{"formula": "tetragonal BiOI", "sg": "P4/nmm", "case": "nanosheet, 3-layer stack", "xc": "HSE06@PBE", "calculated Eg [eV]": 2.3, "observed": "bulk BiOI (P4/nmm): band gap 1.7 eV (powder, diffuse-reflectance absorption edge)"}
{"formula": "GdN", "sg": "Fm-3m", "case": "(001) facet, 10.0 Å thick layer", "xc": "SevenNet-l3i5 (machine-learned potential)", "γ_surf [J m⁻²]": 0.8}
{"formula": "Ga2AlN3", "sg": "P3m1", "case": "mercury on the gallium site (site 2 of 2), 1 out of 8", "xc": "DFT (r2SCAN)", "net spin magnetization integrated over the cell [Bohr magnetons]": 1, "maximum local spin moment [Bohr magnetons]": 0.232}
{"formula": "ordered Na0.5Li0.5NbO3", "sg": "R3", "xc": "mBJ", "calculated widest band gap in the vicinity of the Fermi level [eV]": 4.006, "calculated gap between the highest occupied and lowest unoccupied levels [eV]": 4.006}
{"formula": "LuPd3", "sg": "Pm-3m", "case": "(111) surface, 4.6 Å film", "xc": "DFT-PBE", "density of states within about 0.2 eV of the Fermi energy [states/eV per atom]": 0.602}
{"formula": "Nb6AsP5", "sg": "C2", "case": "neutral As-on-P antisite (site 2 of 3), 36-atom cell", "xc": "HSEsol", "calculated gap between the highest occupied and lowest unoccupied levels [eV]": 0.197}
{"formula": "In2NS", "sg": "R-3m", "xc": "PBE+D3", "density of states within about 0.4 eV of the Fermi energy [states/eV per atom]": 0.249}
{"formula": "α-NaS", "sg": "P-62m", "case": "(10-10) surface, 17.6 Å film", "xc": "DFT-PBE", "γ_surf [J m⁻²]": 0.5}
{"formula": "zinc blende AlAs", "sg": "F-43m", "case": "neutral aluminum antisite on the arsenic site, 32-atom host supercell", "xc": "MS2", "net spin magnetization integrated over the cell [Bohr magnetons]": 2, "maximum local spin moment [Bohr magnetons]": 0.158}
{"formula": "WGeSi", "sg": "I4mm", "xc": "rev-vdW-DF2", "density of states within about 0.2 eV of the Fermi energy [states/eV per atom]": 0.187, "average Fermi velocity [10⁵ m/s]": 4.648}
{"formula": "AuCuSn2", "sg": "R3", "case": "silver on the gold site (site 1 of 3), 1 out of 6", "xc": "PET-MAD-S 1.6 (machine-learned potential)", "substitution energy [eV]": 0.5}
{"formula": "Co6Cu", "sg": "R-3m", "case": "(11-20) facet, 4.9 Å thick layer", "xc": "DFT-PBEsol", "magnetic moment [μ_B/atom]": 1.5}